aluminum antimonide (AlSb), (110) surface plane, 8.7-Å-thick slab; PBEsol; IP: 4.89 eV [measured: ionisation energy 5.22 eV (single crystal, (110) face, 2e+17 carriers per cm³, 300 K, p-type, photoemission threshold)]
AlN, (110) film, about 11 Å thick, with In for the outermost Al; PBEsol; IP: 4.60 eV
Bi2NbVO8 (I-4m2), (100) surface, 7.4 Å film; PBEsol; IP: 7.22 eV
Ga2Al2GeO8 (C2/m), (001) surface, 22.9 Å film; PBEsol; IP: 6.77 eV
hexagonal zinc sulfide, (11-20) surface plane, 5.7-Å-thick slab; HSE06@PBE; IP: 7.04 eV [measured: ZnS (phase not stated): ionisation energy 7.5 eV (photothreshold)]
GeTi2O6 (C2), (001) surface plane, 11.9-Å-thick slab; PBEsol; IP: 7.07 eV
InGa4As4Sb (R3m), (11-20) surface plane, 4.1-Å-thick slab; r²SCAN; IP: 5.32 eV
SnPt2S2Te2Se2, nanosheet; PBEsol; IP: 5.56 eV
Ga2SbBi (R3m), (11-20) surface plane, 4.5-Å-thick slab; PBE; IP: 4.59 eV
indium phosphide (InP), (110) surface plane, 8.4-Å-thick slab; r²SCAN; IP: 5.47 eV [measured: ionisation energy 5.85 eV ((110) face, photoemission)]
ZnO (F-43m), (110) surface, 6.4 Å film; HSE06@PBE; IP: 7.51 eV [measured: ZnO (P63mc): ionisation energy 7.3 eV (n-type, depends on adsorbed gases)]
potassium tetrafluoroaluminate (KAlF4) (I-4m2), (100) surface plane, 18.3-Å-thick slab; PBE; IP: 8.87 eV
indium monotelluride (InTe) (P-6m2), nanosheet, 2-layer slab; SCAN; IP: 5.26 eV
brookite TiO2 (Pbca), (010) surface, 13.8 Å film; HSE06; IP: 8.83 eV [measured: TiO2 (phase not stated): ionisation energy 7.3 eV]
Cd2PI (P3m1), (11-20) surface plane, 4.3-Å-thick slab; PBE0@PBE; IP: 6.53 eV
GeBiSbSe4, neutral Se antisite on the Ge site in a sheet, 28-site supercell; rev-vdW-DF2 (remark: doubtful); IP: 4.95 eV
zinc chloride (ZnCl2) (R-3m), nanosheet, 1-layer-thick film; RPBE+D3(BJ); IP: 7.79 eV
WMo2S3Se3 (Cm), nanosheet, 2-layer slab; LAK (remark: doubtful); IP: 5.09 eV
SnPtS4 (P2/m), nanosheet, 2-layer slab; HSE06@PBE; IP: 6.70 eV
CsAg3S2 (C2/m), (100) surface, 14.6 Å film; r²SCAN; IP: 4.14 eV
In3AlP4 (P3m1), (11-20) surface plane, 4.1-Å-thick slab; PBEsol+D3; IP: 5.54 eV
CdMgTe2 (P3m1), (11-20) surface plane, 11.4-Å-thick slab; PBEsol; IP: 5.60 eV
Hg4ZnS5 (R3m), (11-20) surface, 4.2 Å film; HSE06+D4; IP: 6.29 eV
GeSb2Se2Te2 (R-3m), (10-11) surface, 10.6 Å film; PBEsol; IP: 4.51 eV